r²SCAN run on orthorhombic Ga2In2PSb3 in Pmm2, No. 25 finished: theoretical energy separation between the highest filled and lowest empty states = 0.000 eV
HSE06+D3 run on monoclinic BSF in P21/m, No. 11, neutral fluorine vacancy, supercell size: 24 atoms finished: theoretical energy separation between the highest filled and lowest empty states = 2.281 eV, net spin magnetisation per cell = 1 μ_B, largest on-site spin moment = 0.399 μ_B
LDA run on rock-salt indium nitride in Fm-3m, No. 225 finished: theoretical energy separation between the highest filled and lowest empty states = 0.000 eV
HSEsol run on orthorhombic VMgO3 in Cmcm, No. 63 finished: theoretical energy separation between the highest filled and lowest empty states = 3.917 eV, largest on-site spin moment = 0.776 μ_B
HSE06 run on monoclinic Ga3InP3As in Pm, No. 6, neutral phosphorus-on-indium antisite defect, supercell size: 32 atoms finished: theoretical energy separation between the highest filled and lowest empty states = 0.855 eV
LDA run on orthorhombic cadmium stannate, substitutional phosphorus impurity at the oxygen site (5-fold site), site fraction 1/16 finished: theoretical energy separation between the highest filled and lowest empty states = 0.000 eV
GFN1-xTB (tight binding) run on monoclinic SnTi2ZrS8 in P2/m, No. 10, substitutional niobium impurity at the tin site, site fraction 1/4 finished: theoretical energy separation between the highest filled and lowest empty states = 0.000 eV
AM05 run on SnGe5Se5Te in P3m1, neutral Ge-on-Te antisite, 48-atom cell finished: theoretical energy separation between the highest filled and lowest empty states = 0.000 eV
HSE06 run on WMoS2Te2 in P-3m1, neutral Te vacancy (site 2 of 2), 48-atom cell finished: theoretical energy separation between the highest filled and lowest empty states = 0.000 eV
MS0 run on InGa5As3Sb3 in Pmm2, neutral Sb vacancy (site 3 of 3), 24-atom cell finished: theoretical energy separation between the highest filled and lowest empty states = 0.000 eV
r2SCAN+D3(BJ) run on trigonal Zn3Se2Te in P3m1, No. 156, neutral hydrogen interstitial defect, supercell size: 48 atoms finished: theoretical energy separation between the highest filled and lowest empty states = 0.000 eV
HSE06 run on monoclinic Sn2Ge3Si7 in Pm, No. 6, neutral silicon vacancy (site 1 of 7), supercell size: 24 atoms finished: theoretical energy separation between the highest filled and lowest empty states = 0.000 eV
HSE06 run on tetragonal SnHg2GeAs4 in I-4, No. 82, substitutional aluminum impurity at the mercury site (site 1 of 2), site fraction 1/8 finished: theoretical energy separation between the highest filled and lowest empty states = 0.000 eV
r2SCAN+D3(BJ)-ATM run on rhombohedral Al4CdP4Se in R3m, No. 160, neutral phosphorus-on-aluminum antisite defect (site 1 of 4), supercell size: 40 atoms finished: theoretical energy separation between the highest filled and lowest empty states = 0.000 eV
r²SCAN run on chalcopyrite cadmium germanium arsenide, substitutional vanadium impurity at the germanium site, site fraction 1/8 finished: theoretical energy separation between the highest filled and lowest empty states = 0.031 eV
rVV10 run on trigonal Ga6TeSe5 in P3m1, No. 156 finished: theoretical energy separation between the highest filled and lowest empty states = 0.135 eV
DD-RSH-CAM run on rhombohedral CaSrPI in R3m, No. 160, substitutional lanthanum impurity at the calcium site, site fraction 1/7 finished: theoretical energy separation between the highest filled and lowest empty states = 0.000 eV
HSE06 run on Mg3Cd2ZnTe6 in P-4m2, neutral Cd vacancy, 48-atom cell finished: theoretical energy separation between the highest filled and lowest empty states = 0.000 eV
r²SCAN run on chalcopyrite zinc tin phosphide, substitutional tellurium impurity at the zinc site, x_Te = 25% finished: theoretical energy separation between the highest filled and lowest empty states = 0.199 eV
r²SCAN run on In8PAs6Sb in Fmm2, neutral P-on-In antisite (next to 4 As), 32-atom cell finished: theoretical energy separation between the highest filled and lowest empty states = 0.000 eV
HSE06 run on trigonal Ba2H3Br in P-3m1, No. 164, substitutional oxygen impurity at the hydrogen site (12-fold site), x_O = 8.33% finished: theoretical energy separation between the highest filled and lowest empty states = 0.000 eV
DD-r2SCANH run on monoclinic LuYO3 in Cm, No. 8, substitutional barium impurity at the lutetium site (site 2 of 3), site fraction 1/6 finished: theoretical energy separation between the highest filled and lowest empty states = 3.198 eV, net spin magnetisation per cell = 1 μ_B, largest on-site spin moment = 0.578 μ_B
rSCAN run on monoclinic Sn3Ag2Se8 in C2/m, No. 12, substitutional aluminum impurity at the tin site (site 2 of 2), site fraction 1/6 finished: theoretical energy separation between the highest filled and lowest empty states = 0.000 eV
HSE06 run on orthorhombic lutetium manganite finished: theoretical energy separation between the highest filled and lowest empty states = 1.928 eV, largest on-site spin moment = 3.493 μ_B; vs observed: ordered moment 3.37 μB (for Mn, 8 K, neutron powder diffraction)
HISS run on orthorhombic CoHfSr4O8 in Cmmm, No. 65, neutral oxygen vacancy (next to 1 Co), supercell size: 28 atoms finished: theoretical energy separation between the highest filled and lowest empty states = 2.777 eV, net spin magnetisation per cell = 4 μ_B, largest on-site spin moment = 1.755 μ_B
GGA-PBEsol run on LN-type zinc metastannate, substitutional silver impurity at the zinc site, site fraction 1/8 finished: theoretical energy separation between the highest filled and lowest empty states = 0.000 eV
HSE03 run on trigonal Ga5InPSb5 in P3m1, No. 156, neutral indium-on-gallium antisite defect (site 3 of 5), supercell size: 36 atoms finished: theoretical energy separation between the highest filled and lowest empty states = 0.000 eV
PBEsol+SOC run on 2H-BaNiO3 in P63/mmc, Cu substituting for Ni, 1 in 6 finished: theoretical energy separation between the highest filled and lowest empty states = 0.000 eV
rMS-RPBEl run on In3P2Sb in Cm finished: theoretical energy separation between the highest filled and lowest empty states = 0.000 eV
vdW-DF-cx run on monoclinic AlGaInSb3 in P2, No. 3, substitutional germanium impurity at the gallium site, site fraction 1/4 finished: theoretical energy separation between the highest filled and lowest empty states = 0.000 eV
DSH run on hexagonal BeNaP in P-6m2, No. 187, substitutional aluminum impurity at the beryllium site, x_Al = 12.5% finished: theoretical energy separation between the highest filled and lowest empty states = 0.000 eV
HSE06 run on trigonal Zn3HgSTe3 in P3m1, No. 156, neutral mercury-on-sulfur antisite defect, supercell size: 32 atoms finished: theoretical energy separation between the highest filled and lowest empty states = 0.000 eV